{"formula": "RaSnO3", "sg": "Pm-3m, #221", "xc": "DFT (LDA)", "remark": "doubtful: the k-mesh, or the interpolation on it, may be too coarse", "static dielectric constant": 18.3}
{"formula": "Li2AlCoO4", "sg": "P2/m, #10", "xc": "N12", "remark": "doubtful", "static dielectric constant": 12.6}
{"formula": "cubic CaGeO3 perovskite", "sg": "Pm-3m, #221", "xc": "DFT-PBEsol", "remark": "doubtful: two programs disagree under PBEsol", "static dielectric constant": 55.9, "measured": "CaGeO3 (perovskite, Pnma): static permittivity 25 (approximate, decompressed high-pressure phase, infrared reflectivity)"}
{"formula": "Al3In2P4Sb", "sg": "P1, #1", "xc": "DFT-PBEsol", "static dielectric constant": 12.7}
{"formula": "Sc5Al3N8", "sg": "R-3m, #166", "xc": "DFT-PBEsol", "static dielectric constant": 35.9}
{"formula": "Ga2Al3P3As2", "sg": "R3m", "case": "+1% biaxial strain in the (0001) plane", "xc": "DFT (r2SCAN)", "static dielectric constant": 10.9}
{"formula": "GaS", "sg": "Pnnm, #58", "xc": "DFT-PBEsol", "static dielectric constant": 11.3, "measured": "GaS (P63/mmc): static permittivity 8.63 (average over crystal directions)"}
{"formula": "Mg3ZnTe4", "sg": "I-42m, #121", "xc": "DFT-PBEsol", "static dielectric constant": 8.8}
{"formula": "BaBiSbO6", "sg": "P312, #149", "case": "lattice parameters set to BaBiAsO6 values", "xc": "r2SCAN+D3(BJ)-ATM", "static dielectric constant": 9.6}
{"formula": "Sr2GeO4", "sg": "I4/mmm, #139", "case": "+2% isotropic strain within the (001) plane", "xc": "r2SCAN+D3(BJ)-ATM", "static dielectric constant": 19.9}
{"formula": "K2SeI4", "sg": "I4/mmm, #139", "case": "sheared by +2.25% between the [001] and [110] axes", "xc": "DFT-PBEsol", "static dielectric constant": 8.7}
{"formula": "MgSbO3", "sg": "R-3, #148", "case": "lattice parameters set to MgBiO3 values", "xc": "DFT-PBEsol", "remark": "doubtful: two programs disagree under PBEsol", "static dielectric constant": 70.9}
{"formula": "ScAsS2", "sg": "P1, #1", "xc": "DFT-PBEsol", "remark": "doubtful", "static dielectric constant": 17.2}
{"formula": "Li2O", "sg": "Pnma", "case": "+2.4% biaxial strain in the (001) plane", "xc": "DFT-PBEsol", "static dielectric constant": 18.5, "measured": "unstrained Li2O (Fm-3m): static permittivity 6 (at 7-15 GHz, before irradiation, microwave cavity perturbation)"}
{"formula": "Na3Li3TePo2", "sg": "Imm2, #44", "case": "under uniaxial strain of +1.5% in the [001] direction", "xc": "DFT-PBEsol", "static dielectric constant": 9.3}
{"formula": "AuGaSeS", "sg": "C2", "xc": "DFT-PBEsol", "static dielectric constant": 10.4}
{"formula": "RbKAuSb", "sg": "Ama2, #40", "xc": "DFT (r2SCAN)", "static dielectric constant": 11.7}
{"formula": "2H-YCuO2", "case": "uniaxial [0001] strain of +1.6%, laterally clamped", "xc": "DFT (r2SCAN)", "static dielectric constant": 10.6}
{"formula": "AgGaSnO4", "sg": "I-4, #82", "xc": "r2SCAN+D3(BJ)", "remark": "doubtful", "static dielectric constant": 8.4}
{"formula": "ScInAl2N4", "sg": "P2/m, #10", "xc": "DFT-PBEsol", "static dielectric constant": 32.7}
{"formula": "Cu2GaAlSeS3", "sg": "P1, #1", "xc": "DFT-PBEsol", "remark": "doubtful", "static dielectric constant": 10.4}
{"formula": "Rb2SeBr4", "sg": "I4/mmm", "case": "+2% biaxial strain in the (110) plane", "xc": "DFT (r2SCAN)", "static dielectric constant": 6.7}
{"formula": "hexagonal Ga2S3", "case": "-1% isotropic strain within the (11-20) plane", "xc": "DFT-PBEsol", "static dielectric constant": 10.4, "measured": "unstrained Ga2S3 (γ, F-43m): static permittivity 7.5 (298 K, infrared reflectivity)"}
{"formula": "Fr2HfF6", "sg": "P-3m1", "xc": "r2SCAN+D3(BJ)-ATM", "static dielectric constant": 7.3}